Compound  Space group  System  Method  Remark  Result  experimental value
NbRuNiCu  Pmmm  -  HSEsol  without LO-TO splitting  maximum zone-center phonon frequency (no LO-TO splitting) 268 cm^-1  -
MgZnSe2  I-42d  -  PET-OMAD-S (machine-learned potential)  -  formation energy -0.93 eV per atom  -
BaMgPH  P63mc  ε_biax = -1% in the (0001) plane  EV93  -  calculated lowest direct band-gap energy E_dir 2.024 eV  -
AlBN2  P3m1  at 2.5 GPa  r2SCAN meta-GGA  without LO-TO splitting  maximum zone-center phonon frequency (no LO-TO splitting) 1031 cm^-1  -
Li2GaAlO4  I-4  -  TM  -  average electron effective mass 0.43 m_e  -
Ba2CaMgZn2Se6  C2/m  -  rev-vdW-DF2  -  hole eff. mass (directional harmonic avg.) 0.462 m_e  -
Ge2N2O  Cmc21  -  vdW-DF3-opt2  -  atomic volume 13.8 Å^3/atom  volume = 13.68 Å³/atom (diffraction)
ZrNi4Sn  F-43m  -  r2SCAN+rVV10  -  atomic volume 13.4 Å^3/atom  -
PtBiTe  Pmn21  +2.4% uniaxial strain along [001]  HSE06 hybrid DFT  -  atomic volume 26.2 Å^3/atom  -
Zr4BN3  Pm-3m  -  r2SCAN meta-GGA  -  lattice parameter a 4.656 Å; calculated density 6.870 g/cm³; mean distance to the closest neighbouring atom 2.328 Å  -
Ca4Ru  Pm-3m  -  HSE06 hybrid DFT  without LO-TO splitting  maximum zone-center phonon frequency (no LO-TO splitting) 203 cm^-1  -
AlRu2B2  P4/mbm  -  HSE03  -  atomic volume 10.1 Å^3/atom  -
TaRu2RhAl2  P4mm  -  PET-OMat-S (machine-learned potential)  -  formation energy -0.71 eV per atom  -
In2GaAlN4  R3m  -  HSE06 hybrid DFT  -  formation energy -0.37 eV per atom  -
NaC  Immm  -  HSE06+BSE  -  E_b^exc of the direct-exciton ground state 1.565 eV; lowest optically allowed excitonic transition energy 4.125 eV; refractive index at λ = 589 nm from the Bethe–Salpeter equation 1.829  -
HfTaN  Pmn21  -  r2SCAN meta-GGA  -  calculated band gap 0.00 eV  -